First-principles data

Q: What does r²SCAN+rVV10 give for WSe2(0001)/RbLaO2(0001)?
A: The work of separation (WoS) is 0.246 J/m², the shortest distance across the interface is 3.43 Å and the interfacial dipole energy is 2.22 eV.

Task: estimate the r²SCAN+rVV10 result for NiS(11-20)/BaF2(111).
Answer: shortest distance across the interface 2.01 Å

Q: What does r²SCAN+rVV10 give for HfSi2(010)/MgO(100), lattice match 2 (remark: this method failed a lab check: work of separation)?
A: The work of separation (WoS) is 0.924 J/m².

Task: estimate the r²SCAN+rVV10 with HSE06 band edges result for monolayer Mo0.25W0.75Te2 stacked on monolayer WSe2 (remark: this method failed a lab check: barrier for holes).
Answer: valence band offset (bottom layer relative to the top layer) -0.382 eV

Task: estimate the r²SCAN+rVV10 result for Pbam Ru5Si3(110) on P-3m1 MgI2(0001) (remark: this method failed a lab check: work of separation).
Answer: work of separation (WoS) 0.531 J/m²

Task: estimate the DFT (r2SCAN) result for Ba3TiO5 (space group I4/mcm) (partner: Ag(001)).
Answer: r2SCAN work of adhesion to Ag(001) 0.23 J/m², Wad/W_coh with Ag(001) (r2SCAN) 0.11 and γ_int with Ag(001) (r2SCAN) 1.52 J/m²

Task: estimate the r²SCAN+rVV10 with HSE06 band edges result for monolayer ZrSeS stacked on monolayer Mo0.5W0.5Se2.
Answer: conduction band offset (top layer relative to the bottom layer) -1.14 eV

Task: estimate the r²SCAN+rVV10 with HSE06 band edges result for monolayer ZrS2 stacked on monolayer PtS2 (remark: this method failed a lab check: barrier for holes).
Answer: valence band offset (bottom layer relative to the top layer) 0.0711 eV

Task: estimate the DFT (r2SCAN) result for tetragonal Ba2BeO7Si2 (space group P-42_1m, #113).
Answer: calculated min. direct gap 5.48 eV

Task: estimate the r²SCAN+rVV10 result for P213 CoSi(100) on P63/mmc YCuO2(11-22).
Answer: shortest distance across the interface 1.72 Å and interfacial dipole energy 1.38 eV

Task: estimate the r²SCAN+rVV10 result for AlTi4N3(0001)/PdTe(10-10).
Answer: work of separation (WoS) 3.43 J/m², shortest distance across the interface 2.64 Å and contact potential difference -0.0556 eV

Task: estimate the DFT (r2SCAN) result for Ca2TbMgMn3As3O3 (space group P4/nmm) (remark: 4f levels left out).
Answer: calculated min. direct gap 1.02 eV

Q: What does r²SCAN+rVV10 give for MoSe2 monolayer/IrO2(110)?
A: The unrelaxed work of separation W_sep is 0.513 J/m², the interlayer spacing at the contact is 2.25 Å, the contact work function is 6.14 eV and the change in E_vac after adding the 2D layer is -0.852 eV.

Q: What does r²SCAN+rVV10 give for R-3m PtCoO2(0001) on I4/mcm CuAl2(101), fit 2?
A: The work of separation (WoS) is 5.68 J/m², the shortest distance across the interface is 2.34 Å and the contact potential difference is 0.785 eV.

Q: What does r²SCAN+rVV10 give for hexagonal Si3N4(0001)/GaP(111)B?
A: The work of separation (WoS) is 2.41 J/m², the shortest distance across the interface is 2.02 Å and the interfacial dipole energy is 0.612 eV.

Q: What does r²SCAN+rVV10 with HSE06 band edges give for CaO(100) covered by Sb(01-15) (remark: this method failed a lab check: a barrier's change between two metals on one substrate)?
A: The n-type Schottky barrier is 3.74 eV and the p-type Schottky barrier is 1.57 eV.

Task: estimate the r²SCAN+rVV10 result for ErNiSb(110)/SnO2(110).
Answer: work of separation (WoS) 1.86 J/m², shortest distance across the interface 2.12 Å and interfacial dipole energy -1.85 eV

Task: estimate the r²SCAN+rVV10 result for BaSe(100)/Sr4As2O(001).
Answer: work of separation (WoS) 1.07 J/m², shortest distance across the interface 3.01 Å and interfacial dipole energy 0.131 eV

Task: estimate the DFT (r2SCAN) result for theta-tantalum(III) nitride (space group P-6m2, #187) (partner: Ni(111)).
Answer: r2SCAN work of adhesion to Ni(111) 5.50 J/m² and Wad/W_coh with Ni(111) (r2SCAN) 1.29

Task: estimate the DFT (r2SCAN) result for BaSrPbTiO6 (space group I-4).
Answer: magnetic moment per atom 0.00 μB/atom

Q: What does r²SCAN+rVV10 give for Ru(0001)/NbAs(103)?
A: The work of separation (WoS) is 3.58 J/m², the shortest distance across the interface is 2.40 Å and the contact potential difference is 0.308 eV.

Task: estimate the r²SCAN+rVV10 with HSE06 band edges result for BaZnOS(110) covered by BaF2(110).
Answer: valence band offset (film relative to the substrate) -4.27 eV and conduction band offset (film relative to the substrate) 1.19 eV

Q: What does r²SCAN+rVV10 with HSE06 band edges give for LuVO4(100) covered by ScVO4(100)?
A: The valence band offset (film relative to the substrate) is 0.154 eV and the conduction band offset (film relative to the substrate) is -0.128 eV.

Experimentally, BeAl2O4 (Pnma) has a shear modulus of 160 GPa (single crystal, aggregate average of measured single-crystal elastic constants) and a Young's modulus of 446 GPa.
Q: What does DFT (r2SCAN) give for orthorhombic BeAl2O4 (beryllium aluminium oxide) (space group Pnma, #62)?
A: The G is 163 GPa and the tensile modulus is 398 GPa.

Q: What does r²SCAN+rVV10 with HSE06 band edges give for PbI2(0001) [4H polytype] covered by V(110) (remark: this method failed a lab check: a barrier's change between two metals on one substrate)?
A: The n-type Schottky barrier is 0.441 eV and the p-type Schottky barrier is 1.76 eV.

Task: estimate the r²SCAN+rVV10 result for LiBr(100)/Cu3NbSe4(100).
Answer: shortest distance across the interface 2.48 Å

Task: estimate the r²SCAN+rVV10 result for Mo2N(001)/Sc2O3(100).
Answer: shortest distance across the interface 1.96 Å and interfacial dipole energy 1.46 eV

Q: What does DFT (r2SCAN) give for hexagonal GeTa2V3 (space group P6_3/mmc, #194)?
A: The magnetic moment per atom is 0.00 μB/atom.

Task: estimate the r²SCAN+rVV10 with HSE06 band edges result for Lu2WO6(001) covered by Si(110).
Answer: valence band offset (film relative to the substrate) 3.77 eV and conduction band offset (film relative to the substrate) 0.144 eV

Task: estimate the r²SCAN+rVV10 result for R-3m PtCoO2(0001) on Cmc21 Al4CO4(110).
Answer: shortest distance across the interface 2.04 Å and interfacial dipole energy 0.122 eV

Task: estimate the r²SCAN+rVV10 result for Li(110)/SrAg5(0001), lattice match 2.
Answer: work of separation (WoS) 1.69 J/m², shortest distance across the interface 2.52 Å and contact potential difference -0.913 eV

Q: What does DFT (r2SCAN) give for hexagonal AlBeCuS7Si2 (space group P6_1, #169)?
A: The formation energy per atom is -0.83 eV per atom.